DFT results

Crystal	Symmetry	System	Theory	Remark	Calculated min. direct gap [eV]	experimental value
antifluorite lithium sulphide(110) slab	-	6.0 Å thick layer	HSE06@PBE	-	4.261	-
Sb2SSeTe	#6	two-dimensional structure, 1 layer	r2SCAN+D3(BJ)	-	1.110	-
rhombohedral Sc<sub>2</sub>F<sub>3</sub>Br<sub>3</sub>	R3	-	PBE0+D3(BJ)	-	5.408	-
orthorhombic zinc germanium nitride	-	-	DFT (LDA)	-	1.951	band gap 3.4 eV (vapor-liquid-solid grown, photoluminescence)
2H β-gallium(II) selenide	-	nanosheet, 1L nanosheet	PBE0@PBE	-	3.654	bulk GaSe (P63/mmc): smallest direct gap 1.97 eV (powder, diffuse reflectance)
10H-lead diiodide	-	nanosheet, 3L	HSE06@PBE	-	3.011	PbI2 (R-3m): band gap 2.98 eV (film, 1 layer, scanning tunnelling spectroscopy)
monoclinic SnGeSb<sub>4</sub>Te<sub>8</sub>	P2/m	nanosheet, 2L	HSE06@PBE	-	0.620	-
rock-salt KCl	Fm-3m	(110) surface, 20.3 Å film	DFT-PBE	-	4.370	bulk KCl (Fm-3m): band gap 8.5 eV
trigonal MgCdZn<sub>2</sub>S<sub>4</sub>	P3m1	-	DFT-PBE	-	1.745	-
monoclinic LaBa<sub>2</sub>TaO<sub>6</sub>(010) slab	C2/m	9.1 Å thick layer	DFT-PBEsol	-	2.171	-
strontium fluoride (SrF<sub>2</sub>)	-	thin film exposing the (110) face, thickness ≈ 8 Å, Pb substituted for the outermost Sr	HSE06@PBE	-	6.573	-
rhombohedral ordered Mg<sub>0.75</sub>Zn<sub>0.25</sub>O	R-3m	-	DFT-PBE	-	3.143	-
wurtzite indium(III) phosphide(10-10) slab	-	14.2 Å thick layer	HSE06@PBE	-	1.732	InP (P63mc): band gap 1.42 eV (nanostructure, 300 K, photoluminescence)
SnGeO4	I41/a	(001) surface, 8.0 Å film	DFT (r2SCAN)	-	1.956	-
orthorhombic tin(II) selenide	Pnma	-	HSE06@PBE	-	1.254	smallest direct gap 1.3 eV
Pb2SSe	P4/nmm	(100) surface, 4.2 Å film	DFT (LDA)	-	1.614	bulk PbS0.5Se0.5 (alloy, Fm-3m): band gap 0.33 eV (300 K)
In2GaAl2P5	Cm	-	HSE06@PBE	-	2.214	-
trigonal cadmium germanium nitride (CdGeN<sub>2</sub>)	P3m1	(11-20)-oriented surface, 9.8 Å thick layer	DFT-PBEsol	doubtful: the gap is so narrow that the bands may be crossed or inverted	0.195	-
rhombohedral ordered Na<sub>0.5</sub>K<sub>0.5</sub>Cl(11-20) slab	R-3m	4.3 Å thick layer	revPBE	-	4.509	-
orthorhombic WMoS<sub>3</sub>Te	Pmn2<sub>1</sub>	nanosheet, 2L	vdW-DF2	-	0.815	-
Sn2AsBr	Pmn21	-	SCAN	-	0.882	-
α-quartz SiO2	P3221	-	GLLB-SC	-	10.18	SiO2 (P42/mnm): optical gap 8.75 eV (single crystal, 290 K, optical absorption threshold)
trigonal MgCd<sub>2</sub>SeTe<sub>2</sub>(11-20) slab	P3m1	4.5 Å thick layer	HSE06@PBE	-	3.031	-
monoclinic HfSnS<sub>4</sub>(100) slab	P2<sub>1</sub>	12.4 Å thick layer	HSE06@PBE	-	1.434	-
Sn<sub>3</sub>H	-	nanosheet	DFT-PBEsol	doubtful: the gap is so narrow that the bands may be crossed or inverted	0.022	-
monoclinic GST-225 (Ge<sub>2</sub>Sb<sub>2</sub>Te<sub>5</sub>)	Cm	(010)-oriented surface, 6.0 Å thick layer	DFT (r2SCAN)	-	0.921	bulk Ge2Sb2Te5 (alloy, P-3m1): optical gap 0.5 eV (optical absorption edge)
Mg2CdZnO4	P3m1	(11-20) surface, 6.6 Å film	PBE0@PBE	-	4.049	-
rock-salt lead sulphide(110) slab	-	4.2 Å thick layer	hybrid DFT (HSE06)	-	2.628	bulk PbS (rocksalt, Fm-3m): smallest direct gap 0.41 eV (300 K, direct)
orthorhombic sodium bismuth sulfide (NaBiS<sub>2</sub>)	Fdd2	(100)-oriented surface, 6.1 Å thick layer	revPBE+D3(BJ)	-	1.025	NaBiS2 (alloy, Fm-3m): band gap 1.4 eV (nanostructure, optical absorption)
InGaSe2	Pm	sheet, 2 layers	HSE06@PBE	-	1.878	-
rhombohedral GeBi<sub>2</sub>Te<sub>4</sub>	R-3m	nanosheet, 2L	DFT (LDA)	-	0.637	bulk GeBi2Te4 (trigonal, R-3m): band gap 0.19 eV
LiH	Fm-3m	(110) surface, 11.4 Å film	hybrid DFT (HSE06)	-	4.116	-